Calculated properties

HgZnSSe (P3m1); DFT-PBEsol; a 4.023 Å; cell length c 6.787 Å; ρ 6.580 g/cm3; average nearest-neighbor distance 2.441 Å
MgTi2O4 (Fd-3m, no. 227), (001)-plane biaxial strain: -1.6%; DFT-PBE; D(E) averaged from about 0.4 eV below to about 0.4 eV above E_F 0.572 states/eV per atom; strain energy 3.301 meV/atom; average in-plane stress (tensile positive) -3.248 GPa
Ga3P2As (P3m1); PBEsol+D3; calculated energy gap 1.2 eV
Hg2Zn2S3Te (P3m1, no. 156); PET-OMAD-S (machine-learned potential); volume 24 A^3/atom
Si4CGe3 (Amm2, no. 38); DFT-PBEsol; formation energy per atom 0.3 eV atom⁻¹
MgCoO2 (R-3m, no. 166); DFT-PBEsol; ρ 5.226 g/cm3; average nearest-neighbor distance 2.081 Å; a 2.940 Å; cell length c 14.68 Å; mean distance between the cobalt site and the 6 closest atoms 2.114 Å
rutile magnesium difluoride (P42/mnm, no. 136), Pnnm starting model; DFT (LDA); volume 10 A^3/atom; vs experimental value: volume = 10.88 Å³/atom (diffraction)
Sr3Ti2SnO9 (P4/mmm, no. 123); optB88-vdW; volume 13 A^3/atom